First-principles data

Task: estimate the r2SCAN meta-GGA result for the V(N)^0 defect in B4N4O2Ti in P-1 (N-rich conditions).
Answer: ΔEf 6.76 eV

Task: estimate the r2SCAN meta-GGA result for Hf2InNi2Sb(103) surface in I-42d (non-spin-polarized).
Answer: surface energy per unit area 2.04 J/m²

Q: What does r2SCAN meta-GGA give for Ge6SbSc2Te12Y(010) surface in C2/m?
A: The surface energy per unit area is 0.28 J/m².

Q: What does r2SCAN meta-GGA give for Ag23As7CHgO32 in P1?
A: The E_f is -0.72 eV/atom.

Q: What does r2SCAN+U give for Ce8O20Pt2Zr(510) surface in C2/m (on: cation)?
A: The adsorption energy of H2O at a cation site is -1.70 eV, the adsorption energy of NH3 at a cation site is -2.29 eV and the H2O adsorption energy minus NH3 adsorption energy on a metal/metalloid cation is 0.59 eV.

Q: What does r2SCAN+rVV10 give for SSn in I-4?
A: The calculated smallest valence-to-conduction band separation at the same k-point is 1.37 eV.
Experiment gives SSn (orthorhombic layered Pmcn, Pnma) a smallest direct gap of 1.29 eV (300 K, polarised photoluminescence).

Q: What does r2SCAN meta-GGA give for Ga4Ge6N14Zn3 in P3?
A: The magnetic moment is 0.00 μB/atom.

Task: estimate the DD-r2SCANH with spin-orbit coupling result for Cu3S2Se2Ta in Cmm2.
Answer: offset of the lowest direct gap above the band gap computed with DD-r²SCANH 0.54 eV

Task: estimate the r2SCAN meta-GGA result for ferroelectric Al2BaO4.
Answer: bulk modulus B0 92 GPa

Q: What does r2SCAN meta-GGA give for N6V5 in P63/mcm (remark: the magnetic order is undecided)?
A: The largest local moment is 0.50 μB, the magnetisation μ0M is 0.12 T, the absolute value of the spin polarization at EF is 63 % and the E(lowest non-FM order) − E(FM) is 1 meV per magnetic atom.

Task: estimate the r2SCAN+rVV10 result for Ge24K2Li4P24Sr in P4/m.
Answer: shear elastic modulus 22 GPa and Young's modulus 53 GPa

Q: What does r2SCAN meta-GGA give for Hg2Pd in P4/mmm?
A: The magnetic moment is 0.00 μB/atom.

Task: estimate the r2SCAN meta-GGA result for In2Mo3O12 in C2/c.
Answer: crystal density 5.40 g/cm^3, formation energy ΔEcp relative to the most competing phases 53 meV/atom and cohesive energy Ec 5.27 eV/atom

Q: What does r2SCAN meta-GGA give for AuMo2Ti in P42/mmc?
A: The E_f is -0.02 eV/atom.

Task: estimate the HSE06, as a correction to r2SCAN+U+rVV10 result for Ni4O19Se5(100) surface in Amm2 (remark: a learned potential puts a cut that couldn't be used 0.12 J/m² lower).
Answer: ionization energy I from DFT-HSE06 8.55 eV and HSE06 electron affinity of the most stable surface 4.34 eV

Task: estimate the r2SCAN meta-GGA result for Ni4GeSi in P21/m.
Answer: E_f -0.39 eV/atom

Task: estimate the r2SCAN meta-GGA result for KCaReO5 in Cmcm.
Answer: calculated band gap 2.25 eV

Q: What does HSE06 hybrid DFT give for Hg5Ga2Se8 in I-4m2?
A: The magnetic moment is 0.00 μB/atom.

Task: estimate the HSE06 hybrid DFT result for OZn in I-43m.
Answer: calculated smallest valence-to-conduction band separation at the same k-point 2.98 eV, crystal density 4.52 g/cm^3 and formation energy ΔEcp relative to the most competing phases 119 meV/atom
Measurements on OZn (phase not stated) find a density of 5606 kg/m³ (hexagonal). Measurements on OZn (wurtzite, P63mc) find a band gap of 3.37 eV.

Task: estimate the r2SCAN meta-GGA result for GeHf2Sc2SeSi2 in Cmcm.
Answer: crystal density 7.46 g/cm^3, formation energy ΔEcp relative to the most competing phases 55 meV/atom, cohesive energy Ec 5.65 eV/atom and density of states at the Fermi level 0.43 per eV per atom

Q: What does r2SCAN meta-GGA give for Ni2PdPt2 in R-3m?
A: The volume per atom is 13.8 A^3/atom.

Q: What does r2SCAN meta-GGA give for LaYSiO4Te in Pbcm?
A: The shear elastic modulus is 55 GPa and the Young's modulus is 142 GPa.

Q: What does r2SCAN+rVV10 give for Ba2NI in R-3m?
A: The crystal density is 5.52 g/cm^3 and the cohesive energy Ec is 3.99 eV/atom.

Task: estimate the r2SCAN meta-GGA result for Ba2Cd3O5(311) surface in C2/m (remark: may be polar).
Answer: surface energy per unit area 0.83 J/m²

Task: estimate the r2SCAN meta-GGA result for AuHg3Pd4 in P4/mmm.
Answer: E_f -0.23 eV/atom

Q: What does r2SCAN meta-GGA give for LiO31ScZr15 in P1?
A: The E_f is -3.62 eV/atom.

Q: What does r2SCAN meta-GGA give for Hf5MgN10TaTi in Cm?
A: The crystal density is 10.15 g/cm^3, the formation energy ΔEcp relative to the most competing phases is 56 meV/atom, the cohesive energy Ec is 6.92 eV/atom and the density of states at the Fermi level is 0.07 per eV per atom.

Q: What does r2SCAN meta-GGA give for Ba2CaSnTe4 in R-3m?
A: The bulk modulus B0 is 35 GPa.

Task: estimate the HSE06 hybrid DFT result for (NH4)6Tl3Mg8RuF27 in P1 (element: H).
Answer: average binding energy Eb of H inserted into the lattice voids -0.95 eV, ΔV/V0 on H insertion 3.5 % and calculated energy gap Eg of the hydrogen-filled host 2.95 eV

Q: What does r2SCAN meta-GGA give for C49 Ge2Hf(131) surface?
A: The surface energy per unit area is 1.20 J/m².

Q: What does HSE06, as a correction to r2SCAN+rVV10 give for AsIZn2(011) surface in Pna21 (against: water)?
A: The ionization energy I from DFT-HSE06 is 5.71 eV and the HSE06 electron affinity is 3.39 eV.

Task: estimate the HSE06 hybrid DFT result for I12NaRhSc6 in R-3.
Answer: calculated smallest valence-to-conduction band separation at the same k-point 0.78 eV